Compound & Space group & Case & Theory & Result & measured \\
\hline
Pd$_{5}$Mg$_{4}$Sb$_{4}$ & P$\bar{4}$3m, #215 & - & r2SCAN+rVV10 & modulus of rigidity 39 GPa; Young's modulus of elasticity 102 GPa & - \\
TaPaO₅ & C2/c & H at an interstitial site & the study of a defect in HSE06 (with r2SCAN's lattice and size correction) & H⁺ interstitial formation energy at the valence band edge with respect to gas-phase H$_{2}$ (HSE06 hybrid functional) -2.38 eV & - \\
ordered CuTe$_{0.25}$Se$_{0.75}$ & Pmn2$_{1}$, #31 & - & r2SCAN+rVV10 & total magnetic moment per atom 0.00 μB/atom & - \\
Ti$_{2}$La$_{2}$SiO$_{9}$ & C2/m, #12 & - & HSE06 hybrid DFT & theoretical band gap E$_{g}$ 4.25 eV & - \\
ordered ZnTe$_{0.5}$Se$_{0.5}$ & I$\bar{4}$2d, #122 & - & HSE06 hybrid DFT & theoretical band gap E$_{g}$ 2.22 eV & ZnTe0.5Se0.5 (alloy, F-43m): band gap = 2.12 eV \\
Ca$_{2}$SrO$_{3}$ & P$\bar{3}$m1, #164 & Ni$_{i}$ center & the study of a defect (r2SCAN, against HSE06's band edges) & mid-gap defect formation energy in the most favourable chemical-potential limit 4.12 eV; interstitial formation energy at mid-gap (elemental reference) 4.12 eV & - \\
Pb27CuSn8Te36 & Pm & - & r2SCAN+rVV10 & V/N 33.5 Å³ per atom & - \\
V$_{8}$FeMg$_{7}$O$_{16}$ & P$\bar{1}$, #2 & - & HSE06 hybrid DFT & theoretical band gap E$_{g}$ 3.02 eV & - \\
Sc4SbS3 & C2/m & - & r2SCAN+rVV10 & B$_{0}$ 95 GPa & - \\
Cu5Si2 & C2/m & (112) surface, slab: large & r2SCAN meta-GGA & H adsorption energy (r2SCAN) -0.34 eV; O adsorption energy (r2SCAN) -0.14 eV; r2SCAN adsorption energy of H relative to that of O -0.20 eV & - \\
ordered InSe$_{0.5}$S$_{2.5}$ & P1, #1 & - & HSE06 hybrid DFT & theoretical E$_{g}$ (direct) 2.53 eV & - \\
Bi$_{2}$TeBr & R$\bar{3}$m, #166 & - & r2SCAN+rVV10 & B$_{0}$ 23 GPa & - \\
GaBaN & Cmcm, #63 & - & r2SCAN+rVV10 & theoretical band gap E$_{g}$ 0.00 eV & - \\
Sc10Bi3Te3 & P-62m & - & r2SCAN+rVV10 & density 6.51 g cm⁻³; E$_{compound}$ − E$_{competing}$ phases 67 meV per atom; cohesive energy 4.42 eV/atom; density of states at the Fermi energy 0.49 per eV per atom & - \\
TiRh2Sn2 & P-3m1 & - & r2SCAN meta-GGA & total magnetic moment per atom 0.00 μB/atom & - \\
SnZr$_{6}$Mg & P$\bar{6}$m2, #187 & pH: 0 & a Pourbaix diagram (r2SCAN, with tabulated energies of ions and oxides) & ΔG$_{pbx}$ (pH 0, 0.34 V) 6.19 eV/atom; atomic fraction lost to dissolution or gas evolution at pH 0 and 0.34 V (excluding O and H) 12 %; volume of O-bearing solid corrosion products normalized to the volume of material consumed (pH 0, 0.34 V) 1.4 & - \\